{"compound": "face-centered cubic Au", "method": "r2SCAN+rVV10", "bulk modulus K [GPa]": 166, "experiment": "bulk modulus = 180 GPa (fcc)"}
{"compound": "Li2CaSiO4", "space_group": "I-42m", "method": "r2SCAN", "E_form [eV atom⁻¹]": -3.0}
{"compound": "Al3Te4", "space_group": "Fd-3m", "method": "PET-MAD-S 1.6 (machine-learned potential)", "aggregate compressional wave velocity VP [km/s]": 4.124, "vt (polycrystal) [km/s]": 2.163, "Debye temperature derived from elastic moduli [K]": 236.4}
{"compound": "AgAlTe2", "space_group": "P-3m1", "system": "-1.5% biaxial strain in the (0001) plane", "method": "PET-OMat-S (machine-learned potential)", "volume [Å³/atom]": 25, "experiment": "unstrained AgAlTe2 (I-42d): volume = 29.31 Å³/atom (diffraction)"}
{"compound": "ZrSnSe4", "space_group": "Cmmm", "system": "at 4.5 GPa", "method": "rev-vdW-DF2", "density of electronic states g(E) within roughly 0.2 eV on either side of the Fermi level [states/eV per atom]": 0.223}
{"compound": "delta-TaNi3", "method": "LDA", "remark": "doubtful: it includes the strain energy of another functional's geometry", "E_form [eV atom⁻¹]": -0.4}
{"compound": "InGaNSb", "space_group": "R3m", "method": "MACE-MPA-0 (machine-learned potential)", "volume [Å³/atom]": 22}
{"compound": "antiperovskite Sr3NSb", "space_group": "Pm-3m", "method": "LDA", "remark": "without LO-TO splitting", "maximum zone-center phonon frequency (no LO-TO splitting) [cm⁻¹]": 265}
{"compound": "Ti3V3Al2C4", "space_group": "P-3m1", "method": "PET-MAD-S 1.6 (machine-learned potential)", "frequency of the lowest Γ-point optical mode (negative values denote imaginary frequencies) [cm⁻¹]": 82.86}
{"compound": "InGaAlP3", "space_group": "Imm2", "method": "GFN1-xTB (tight binding)", "frequency of the lowest Γ-point optical mode (negative values denote imaginary frequencies) [cm⁻¹]": 66.39}
{"compound": "Y2AgGa", "space_group": "P4/mmm", "method": "LAK", "volume [Å³/atom]": 25}
{"compound": "In4GaAlN6", "space_group": "P3m1", "system": "+2% uniaxial strain along [11-20]", "method": "LDA", "effective mass of electrons [m₀]": 0.06}
{"compound": "HfSSe", "system": "2D slab", "method": "PBE", "ionisation energy [eV]": 5.8}
{"compound": "Ti3Co3GeSi2", "space_group": "P-62m", "method": "SevenNet-0 (machine-learned potential)", "GH [GPa]": 53.85, "aggregate Young's modulus Y (VRH) [GPa]": 146.8, "elastic modulus C11 [GPa]": 233.0, "elastic modulus C12 [GPa]": 139.6, "elastic modulus C13 [GPa]": 153.8, "elastic modulus C33 [GPa]": 256.4}
{"compound": "CdCu2ZnO4", "space_group": "Pmm2", "method": "MACE-MPA-0 (machine-learned potential)", "E_form [eV atom⁻¹]": -0.8}
{"compound": "InAl2BP4", "space_group": "P3m1", "system": "+1.5% uniaxial strain along [0001]", "method": "PBEsol", "volume [Å³/atom]": 20}